The (001) facet of tetragonal Ir2 Ni1 (I4/mmm) (16.2 Å film) was studied in DFT (r2SCAN), where its average nearest-neighbor distance ⟨dNN⟩ equals 2.574 Å, its vertical distance between the film's topmost and bottommost nuclei equals 14.22 Å and its minimum interatomic distance equals 2.542 Å.
Within r²SCAN+rVV10, the (010) surface of ZrNbNiP (P21/m) (7.1 Å film) is found to have a surface energy σ of 2.7 J/m².
Within DFT (r2SCAN), Ru substituting for Fe in tetragonal Fe1 Ir7 (I4/mmm) (1 in 4) (remark: doubtful: it includes the strain energy of another functional's geometry) is found to have an energy of substitution of 0.4 eV.
The (100) facet of orthorhombic Ba2 S3 Sr1 (Immm) (11.0 Å film) was studied in vdW-DF3-opt2 (remark: doubtful: it includes the strain energy of another functional's geometry), where its surface energy σ equals 0.9 J/m².
Within PET-OMat-S (machine-learned potential), the (001) facet of cubic Co4 In1 S8 (F-43m) (9.6 Å film) is found to have a surface energy σ of 0.4 J/m².
Within DFT (PBEsol), SmCoIn5 (P4/mmm) (remark: not the ground state) is found to have an average DOS within approximately ±0.4 eV of the Fermi level of 1.476 states/eV per atom, a spin polarization ratio near the Fermi energy of 69.94 % and a highest spin moment of any atom of 5.594 μB.
Nb2Mo3 (R-3m) was studied in DFT (PBEsol), where its average DOS within approximately ±0.2 eV of the Fermi level equals 0.578 states/eV per atom, its GH equals 95.97 GPa, its aggregate Young's modulus Y (VRH) equals 254.1 GPa, its c11 equals 365.0 GPa, its c12 equals 169.4 GPa and its c13 equals 190.6 GPa.
Within rev-vdW-DF2, a neutral Nb vacancy defect in a sheet of triniobium octabromide (Nb3Br8) (33-atom cell, Br-rich) (remark: doubtful: it includes the strain energy of another functional's geometry) is found to have an E_f of -2.6 eV.
Within SCAN, orthorhombic Sc3 Sn2 Zr3 (Fmmm) is found to have an atomic volume of 22 A^3/atom.
Within DFT (PBEsol), the (10-10) facet of hexagonal Cr1 Hf1 P1 (P-62m) (5.7 Å film) is found to have an average nearest-neighbor distance ⟨dNN⟩ of 2.456 Å, a vertical distance between the film's topmost and bottommost nuclei of 4.384 Å and a minimum interatomic distance of 2.329 Å.
Within TM, neutral Al on the Ga site in rhombohedral ordered HfGa0.5Al1.5 (R-3m) (24-atom cell) is found to have an average DOS within approximately ±0.4 eV of the Fermi level of 0.370 states/eV per atom.
Within DFT-LDA, tetragonal Cd2 La2 O2 P1 Sb1 (P4mm) is found to have a theoretical largest eigenvalue gap in the neighborhood of the Fermi level of 0.751 eV and a theoretical energy gap between occupied and unoccupied states of 0.751 eV.
A neutral Ru vacancy defect (14-fold site) in rhombohedral Al1 Hf3 Ru4 (R-3m) (32-atom cell) was studied in DFT (r2SCAN), where its mean outward displacement of first-shell atoms from the defect site equals -0.012 Å and its largest displacement magnitude among host-lattice atoms equals 0.045 Å.
Neutral H in an interstitial position in orthorhombic Hf3 P1 (Cmcm) (24-atom cell) was studied in DFT (r2SCAN), where its largest displacement magnitude among host-lattice atoms equals 0.037 Å.
Within r²SCAN+D3(BJ)-ATM, the (11-20) facet of rhombohedral F3 Hg1 Na1 (R3c) (11.7 Å film) is found to have a theoretical band gap of 2.5 eV.
bismuthinite (bismuth trisulfide) (Pnma) was studied in HSE06+D3, where its atomic volume equals 25 A^3/atom. Measurements on it find a volume of 24.91 Å³/atom (diffraction).
The (010) facet of monoclinic ordered Ga0.5Al0.5As0.5Sb0.5 (Cm) (13.3 Å film) was studied in HSE03 (remark: doubtful: it includes the strain energy of another functional's geometry), where its surface energy σ equals 0.4 J/m².
Within revPBE0, stannite-type Cu2CdSiTe4 is found to have a theoretical largest eigenvalue gap in the neighborhood of the Fermi level of 1.964 eV and a theoretical energy gap between occupied and unoccupied states of 1.964 eV.
The (010) facet of monoclinic ordered ZnSe0.5Te0.5 (Cm) (10.4 Å film) was studied in SG4, where its ionization energy equals 5.3 eV.
Within DFT (PBEsol), a neutral Ni vacancy defect in monoclinic Cu7 Ni1 (P2/m) (32-atom cell, Ni-rich) is found to have an E_f of 1.4 eV.
Li substituting for Mg in hexagonal Au2 Mg1 Y1 (P63/mmc) (1 in 8) was studied in HSEsol, where its average DOS within approximately ±0.4 eV of the Fermi level equals 0.452 states/eV per atom.
Within DFT (PBEsol), the (11-20) facet of rhombohedral ordered Cd0.8Zn0.2S0.8Se0.2 (R3m) (6.1 Å film) is found to have an E_vac − E_CBM of 4.1 eV.
Within DFT (PBEsol), the (100) surface of MgAg2SiTe4 (I-42m) (12.6 Å film) is found to have a theoretical band gap of 0.7 eV.
Au substituting for Pt in rhombohedral N2 O2 Pt1 (R-3m) (1 in 7) was studied in rVV10 (remark: doubtful: the cell isn't fully relaxed), where its energy of substitution equals 2.4 eV.
Within WC, the (110) surface of Cu2ZnGeS2Se2 (Pmn21) (10.0 Å film) is found to have a theoretical smallest valence-to-conduction band gap at the same k-point of 1.069 eV. In experiments on Cu2ZnGeS2Se2 (alloy, I-4), the band gap is 1.69 eV (film, external quantum efficiency edge).
Within DFT (r2SCAN), W substituting for Mg in tetragonal magnesium aluminum oxide (MgAl2O4) (I41/amd) (1 in 4) is found to have an energy of substitution of 9.6 eV.
Within DFT (PBEsol), Ba4Cu8Te3Se5 (Pm) is found to have a ΔEf of -0.8 eV atom⁻¹.
Within DFT (PBEsol), the (010) facet of orthorhombic sodium ozonide (NaO3) (Imm2) (8.1 Å film) is found to have an average DOS within approximately ±0.2 eV of the Fermi level of 0.375 states/eV per atom.
Within BEEF-vdW, trigonal Ag3 O1 (P-31m) is found to have a ΔEf of -0.1 eV atom⁻¹.
Within hybrid DFT (HSE06), P substituting for S (next to 2 Cd, 1 Cu and 1 Ga) in monoclinic Cd1 Cu1 Ga1 S3 (Cm) (1 in 18) is found to have a theoretical largest eigenvalue gap in the neighborhood of the Fermi level of 1.288 eV and a theoretical energy gap between occupied and unoccupied states of 0.000 eV.
BaLa2Co (R3m) was studied in vdW-DF-cx, where its average DOS within approximately ±0.2 eV of the Fermi level equals 0.945 states/eV per atom and its average Fermi velocity equals 2.897 10⁵ m/s.
Within hybrid DFT (HSE06), the (11-20) facet of rhombohedral Co1 Ni1 Ru2 (R-3m) (5.2 Å film) is found to have a net spin moment of 1.6 μ_B/atom.